formula  space group  system  functional  remark  result  observed
In2Te3  R-3c, rhombohedral  (0001) face, thickness t = 10.0 Å  DFT (LDA)  -  CBM depth below vacuum 5.5 eV  -
Ga5Mn2  P4/mbm, tetragonal  Ti atom occupying a Mn lattice site, 1 of 12 replaced  DFT-PBEsol  -  lattice constant a 8.694 Å; c lattice constant 2.657 Å; average distance from the dopant site to its 12 nearest neighbors 2.668 Å; ΔV/V (per-atom volumes) 1.331 %  -
MgCN2  R-3m, rhombohedral  Se atom occupying a Mg lattice site, doped with 12.5% selenium  mTASK  -  calculated largest energy gap near the Fermi level 2.652 eV; calculated gap between the highest occupied and lowest unoccupied levels 2.652 eV  -
AlPt5  Cmmm, orthorhombic  (010) face, thickness t = 17.5 Å  PET-MAD-S 1.6 (machine-learned potential)  -  surface energy γ 1.8 J m⁻²  -
Mg2C  Fm-3m  Pd substituting for Mg, 6.25% Pd  revTPSS  doubtful  net μ_spin per cell 0.249 μB; max. atomic spin moment ms 0.055 μB  -
In4Fe3  C2/m, monoclinic  -  PET-OMat-S (machine-learned potential)  -  elastic Debye temperature θD 272.7 K  -
V7ScTa4  Cmm2, orthorhombic  close dopant pair  DFT (r2SCAN)  -  binding energy Eb of the defect pair (negative for attraction) -0.342 eV  -
epsilon-Ti2N  -  (101) face, thickness t = 10.2 Å  DFT-PBEsol  -  density of states within about 0.2 eV of the Fermi energy 0.947 states/eV per atom  -
TiO2  Pnma, orthorhombic  (001) face, thickness t = 4.5 Å  DFT (r2SCAN)  -  IP 6.7 eV  TiO2 (P42/mnm): ionisation energy = 7.36 eV (single crystal, (001) face, photoelectron spectroscopy)
Au5Pd6Fe  Cmmm, orthorhombic  (010) face, thickness t = 11.9 Å  hybrid DFT (HSE06)  -  vacuum work function 5.1 eV  -
Fe3Pt2Ni3  P4mm  Ru substituting for Fe (next to 6 Fe, 2 Ni and 4 Pt), 1 in 12  DFT (r2SCAN)  -  density of states within about 0.4 eV of the Fermi energy 0.721 states/eV per atom; spin polarization near the Fermi level -53.87 %; net μ_spin per cell 47.21 μB; max. atomic spin moment ms 3.270 μB  -
PtHf6Se2  P31m, trigonal  P atom occupying a Se lattice site, 1 of 12 replaced  SevenNet-l3i5 (machine-learned potential)  -  substitutional energy -0.8 eV  -
Co3Ti5  P63/mcm, hexagonal  neutral vacancy on the Ti sublattice (8-fold site), supercell size: 32 atoms  TM  -  density of states within about 0.4 eV of the Fermi energy 1.110 states/eV per atom  -
NiCaO3  R-3c, rhombohedral  -  PET-OMAD-S (machine-learned potential)  without LO-TO splitting  highest optical phonon frequency at Γ 634 cm^-1  -
CuZr4Sc  P4/mmm, tetragonal  -  PET-MAD-S 1.6 (machine-learned potential)  -  V/N 22 Å³/atom  -
chalcopyrite SnCdP2  I-42d, tetragonal  -  MS1  -  calculated largest energy gap near the Fermi level 0.774 eV; calculated gap between the highest occupied and lowest unoccupied levels 0.774 eV  band gap = 1.17 eV (chalcopyrite, direct, lowest interband transition A)
MoNbS2Se2  Pmm2, orthorhombic  -  r2SCAN+D3(BJ)  -  density of states within about 0.4 eV of the Fermi energy 0.482 states/eV per atom  -
CoRuSrAs2  I-4m2, tetragonal  Ba atom occupying a Sr lattice site, 1 of 5 replaced  MACE-MPA-0 (machine-learned potential)  -  substitutional energy 0.2 eV  -
Al5N4P  Imm2, orthorhombic  -  DFT (r2SCAN)  -  density of states within about 0.4 eV of the Fermi energy 0.037 states/eV per atom  -
Ga2InPtLa  P4/nmm, tetragonal  -  PET-MAD-S 1.6 (machine-learned potential)  -  lowest zone-centre optic mode frequency (negative when imaginary) 39.75 cm^-1  -
WPd5Cu4  P4/mmm  -  DFT (r2SCAN)  -  heat of formation -0.1 eV atom⁻¹  -
HoPdBi  F-43m  (110) surface, 4.7 Å film  DFT (r2SCAN)  -  surface energy γ 0.8 J m⁻²  -
NiPt4  I4/m, tetragonal  -  DFT-PBEsol  -  calculated band gap 0.0 eV  -
Rh2O3(II)-type Al2O3  -  Mo atom occupying an Al lattice site, doped with 6.25% molybdenum  DFT-PBEsol  doubtful: the cell isn't fully relaxed  net μ_spin per cell 3 μB; max. atomic spin moment ms 1.739 μB  -
Pb6S2Se3Te  P-3m1  neutral Te-on-S antisite, 48-atom cell, from the pure elements  hybrid DFT (HSE06)  -  defect formation enthalpy ΔHf 0.4 eV  -
AuPt2Te3  P-3m1, trigonal  S atom occupying a Te lattice site, 1 of 18 replaced  WC  doubtful: it includes the strain energy of another functional's geometry  substitutional energy -0.4 eV  -
Au3Na2KC6  C2/m, monoclinic  -  DFT (LDA)  -  hole conductivity effective mass (directional harmonic mean) 0.764 mₑ  -
SrLa2Ag  P4mm  -  hybrid DFT (HSE06)  -  calculated band gap 0.0 eV  -
CuMn5S8  I-4m2  Cd substituting for Mn (4-fold site), 1 in 10  SevenNet-0 (machine-learned potential)  -  substitutional energy 0.2 eV  -
NbTaTi2C4  R-3m, rhombohedral  neutral antisite Ti on the Ta sublattice, pure-element reservoirs, 32-atom supercell  DFT (LDA)  doubtful: it includes the strain energy of another functional's geometry  defect formation enthalpy ΔHf -0.4 eV  -
Zn4Cd2Be6Te11Br  P3m1, trigonal  far configuration  DFT-PBEsol  -  binding energy Eb of the defect pair (negative for attraction) -1.104 eV  -
Cu2HPS4  P1  -  PET-OMAD-S (machine-learned potential)  -  V/N 16 Å³/atom  -